DFT results

According to r2SCAN meta-GGA, WC-type niobium(III) nitride (under +3.6% shear between [11̄00] and [112̄0]) has a calculated bandgap energy of 0.00 eV. Experimentally, unstrained NbN (phase not stated) has a band gap of 0 eV (a metal, no gap). At the HSE06@PBE level, GeBi₄Te₇ (space group No. 164) shows a calculated bandgap energy of 0.66 eV. Experimentally, it has a band gap of 0.22 eV (0 K). According to r2SCAN+D3(BJ), molybdenum hafnium sulfide (Mo₃HfS₈) (space group No. 187) has a calculated bandgap energy of 0.00 eV. At the GW (G0W0 from PBE) level, ordered ZnSe₀.₅Te₀.₅ (space group No. 115) (+2% uniaxial strain parallel to [110]) shows a calculated bandgap energy of 1.38 eV. Experimentally, unstrained ZnSe0.5Te0.5 (alloy, F-43m) has a band gap of 2.12 eV. According to PW91, cubic perovskite barium zirconium oxide (+1% uniaxial strain parallel to [111]) has a calculated bandgap energy of 3.11 eV. Experiment gives unstrained BaZrO3 (perovskite, Pm-3m) a band gap of 5.0 eV (powder, optical spectroscopy). According to DFT (PBEsol), Si₃GeSn₂ (space group No. 156) has a calculated bandgap energy of 0.00 eV. According to DFT (PBE), CuWMoAl intermetallic (space group No. 216) (constrained to the TiWMoAl lattice) has a calculated bandgap energy of 0.00 eV. According to rSCAN, ordered Si₀.₅Ge₀.₅ (space group No. 166) has a calculated bandgap energy of 0.65 eV. Experiment gives Si0.5Ge0.5 (alloy, amorphous) an optical gap of 1.43 eV (film, hydrogenated a-Si,Ge:H, about 50 at.% Ge, magnetron sputtered, Tauc plot). At the HSE06 hybrid DFT level, ScB₂N₃ (space group No. 12) (constrained to the AlB₂N₃ lattice) (remark: doubtful: the cells may differ in a second way, such as a distortion that only some of them made, so their differences needn't come from the stated change) shows a calculated bandgap energy of 2.70 eV. According to PBE0@PBE, ordered Ga₀.₇₅Al₀.₂₅As (space group No. 156) has a calculated bandgap energy of 2.04 eV. Experiment gives Ga0.75Al0.25As (alloy, F-43m) a band gap of 1.81 eV (film, 300 K, direct, reflectivity). According to r2SCAN meta-GGA, tetragonal dimolybdenum boride ((001) biaxial strain, ε = +1%) has a calculated bandgap energy of 0.00 eV. Measurements on unstrained Mo2B (I4/mcm) find a band gap of 0 eV (a metal, no gap). According to PBE0@PBE, LuNaH2F2 (space group R3m) has a calculated bandgap energy of 6.39 eV. At the DFT (PBE) level, an ultrathin sheet of molybdenum(IV) telluride (MoTe₂) (uniaxial strain of +3% parallel to the shortest primitive vector) shows a calculated bandgap energy of 0.00 eV. According to GW (G0W0 from PBE), CsPbI2Br (space group Pmmm) (started as Pmmm) has a calculated bandgap energy of 3.14 eV. According to GFN1-xTB (tight binding), WC-type zirconium monosulfide has a calculated bandgap energy of 0.00 eV. Experimentally, ZrS (NaCl type, Fm-3m) has a band gap of 0 eV (a metal, no gap). At the HSE06@PBE level, wurtzite-derived zinc silicon nitride shows a calculated bandgap energy of 4.67 eV.